First-principles data

formula, symmetry, system, functional, remark, result, experiment
MgCu2-type V2Zr, -, biaxially strained by +1% in the (110) plane, PBEsol, -, density 6.700 g/cm³; mean distance to the nearest neighbour 2.691 Å; shortest distance from V to its first shell of neighbours 2.522 Å; longest distance from V to its first shell of neighbours 2.590 Å; strain normal to the (110) plane -1.660 %, unstrained V2Zr (Fd-3m): density = 6.4 g/cm³
Al2In3NSb4, R3m, -, PBEsol, -, energy of formation 0.17 eV/atom, -
BiSb3Se2Te4, Cm, "biaxially strained by +1.6% in the (001) plane, cell otherwise fixed", PBEsol, -, mean distance to the nearest neighbour 2.958 Å; shortest distance from Se to its first shell of neighbours 2.827 Å; longest distance from Se to its first shell of neighbours 3.111 Å, -
SnSi2Ge3, I-4m2, -, LDA, without LO-TO splitting, top optical phonon 394 cm-1, -
defect chalcopyrite Ga2ZnS4, I-4, biaxially strained by +1% in the (001) plane, SCAN, -, calculated smallest direct gap 2.792 eV, -
Mn4SrO8, R-3m, -, SevenNet-l3i5 (machine-learned potential), without LO-TO splitting, top optical phonon 559 cm-1, -
WZr2HfF12, R-3m, "uniaxial [1-100] strain of +1.5%, laterally clamped", optB88-vdW, -, density of states within about 0.4 eV of the Fermi level 0.528 states/eV per atom, -
ordered Ge2.5Si0.5N4, I-4, -, rev-vdW-DF2, -, energy of formation -0.24 eV/atom, -
Au2Ag2SnSb, Pmm2, -, MACE-MPA-0 (machine-learned potential), -, volume 23.6 Å³/atom, -
Au2Te2Se, -, "2D sheet, using the Bi2Te2Se cell parameters", LDA (VWN), doubtful, density of states within about 0.2 eV of the Fermi level 0.609 states/eV per atom, -
Sc3InO6, Cm, -, LAK, doubtful: it includes the strain energy of another functional's geometry, energy of formation -3.35 eV/atom, -
cubic NbBaO3, -, -, r²SCAN, -, density of states within about 0.2 eV of the Fermi level 0.250 states/eV per atom; shear modulus (Hill average) 97.42 GPa; Young's modulus (Hill average) 248.7 GPa; elastic constant C11 341.1 GPa; elastic constant C12 107.4 GPa; elastic constant C44 86.26 GPa, -
ordered Hf0.75Zr0.25O2, Pmm2, "ε_[001] = -1%, uniaxial", PBEsol, doubtful, hole mass (harmonic mean over directions) 2.357 m_e, -
PbGe7, Pmm2, -, PET-MAD-S 1.6 (machine-learned potential), -, energy of formation 0.09 eV/atom, -
GaAl5N4As2, P31m, -, BLYP, -, calculated smallest direct gap 0.483 eV, -
InGaBi2, P-4m2, -, PET-MAD-S 1.6 (machine-learned potential), -, lowest optical phonon at the zone centre (negative if imaginary) 37.55 cm⁻¹, -
half-Heusler NiScSb, F-43m, -, LDA, doubtful: the gap is so narrow that the bands may be inverted, hole mass (harmonic mean over directions) 0.369 m_e, -
Al3ScO6, Pm, -, LDA, doubtful: it includes the strain energy of another functional's geometry, energy of formation -3.25 eV/atom, -
AlInNAs, P3m1, -, MACE-MPA-0 (machine-learned potential), -, energy of formation -0.32 eV/atom, -
NaCuGa2O4, P-6m2, -, PW91, doubtful: it includes the strain energy of another functional's geometry, energy of formation -1.49 eV/atom, -
InAlPSb, P3m1, +0.75% biaxial strain in the (11-20) plane, PBEsol, -, volume 27.5 Å³/atom, -
CuAl2, P-3m1, biaxially strained by -1% in the (0001) plane, PBEsol, -, "density of states within about 0.2 eV of the Fermi level 0.220 states/eV per atom; mean Fermi velocity 10.80 10⁵ m/s; energy relative to the unstrained cell 1.938 meV/atom; mean in-plane stress, positive in tension -2.106 GPa", -
kochkarite (PbBi4Te7), P-3m1, at 4 GPa, vdW-DF2, -, volume 35.8 Å³/atom, -
YSc6InN8, C2/m, at 9 GPa, PBEsol, -, volume 11.4 Å³/atom, -
ThGe2, I41/amd, "biaxially strained by -2.25% in the (001) plane, cell otherwise fixed", r²SCAN, -, mean distance to the nearest neighbour 2.681 Å; shortest distance from Ge to its first shell of neighbours 2.468 Å; longest distance from Ge to its first shell of neighbours 2.734 Å, -
CaMg4Y, P-6m2, +1.6% biaxial strain in the (0001) plane, PET-OMat-S (machine-learned potential), -, volume 27.5 Å³/atom, -
LiTl2SbI6, Fm-3m, -, LDA, doubtful, hole mass (harmonic mean over directions) 1.033 m_e, -
AgCl, P63mc, -, HSEsol, -, calculated smallest direct gap 2.505 eV, "AgCl (Fm-3m): smallest direct gap = 5.15 eV (single crystal, direct transition at zone centre)"
Eu3BaI8, I4/mmm, -, PBE+U, -, largest spin moment on one atom 6.750 μB, -
WHfN2, P-6m2, biaxially strained by -1% in the (10-10) plane, PBE, -, calculated band gap 0.00 eV, -
VHfO4, I-4m2, Imm2 starting structure, LDA, -, net moment 0.15 μB/atom, -
Ru2CeSi2, I4/mmm, -, LDA, -, volume 16.3 Å³/atom, volume = 17.15 Å³/atom (diffraction)